Mn2NiPt9 (P-3m1), +0.8% biaxial strain in the (0001) plane by DFT-PBEsol → magnetization M 0.8 μB per atom
Cu2SnSiO6 (Pmm2) by DFT-PBEsol (remark: not the ground state; doubtful: it relaxed to a cell whose proportions differ from the given one's by over 8%) → magnetization M 0.2 μB per atom
Mo2Sn2PtS10 (P-3m1) by rVV10 → magnetization M 0.0 μB per atom
BaCrNiAs2 (I-4m2), at 12 GPa by optPBE-vdW → magnetization M 0.4 μB per atom
trigonal Ce$_{2}$O$_{2}$Te (cerium oxytelluride) (No. 164) by TASK → magnetization M 0.4 μB per atom
YCrF6 (R-3), -4.5% biaxial strain in the (0001) plane by PBEsol+SOC → magnetization M 0.4 μB per atom
Fe2CoGa (F-43m) by MS2 → magnetization M 1.4 μB per atom [observed: Fe2CoGa (L2_1, Fm-3m): saturation moment per atom 1.27 μB]
Ba2Er2O5 (C2/m) by DFT-PBEsol → magnetization M 0.7 μB per atom
MnFe2Al (Fm-3m), on the lattice of MnFe2Ga by PBEsol+SOC → magnetization M 1.2 μB per atom [observed: unstrained MnFe2Al (Fm-3m): saturation moment per atom 0.395 μB (magnetization)]
CaFeOS (P21), -2.4% biaxial strain in the (100) plane by DFT-HSE06 → magnetization M 0.0 μB per atom
L12 Fe$_{3}$Ge, +0.8% biaxial strain in the (001) plane by LDA+SOC → magnetization M 1.6 μB per atom [observed: unstrained Fe3Ge (cubic, Pm-3m): saturation moment per atom 1.65 μB]
orthorhombic BaMnO$_{2}$ (No. 63), on the lattice of BaCuO2 by DFT-r2SCAN → magnetization M 0.9 μB per atom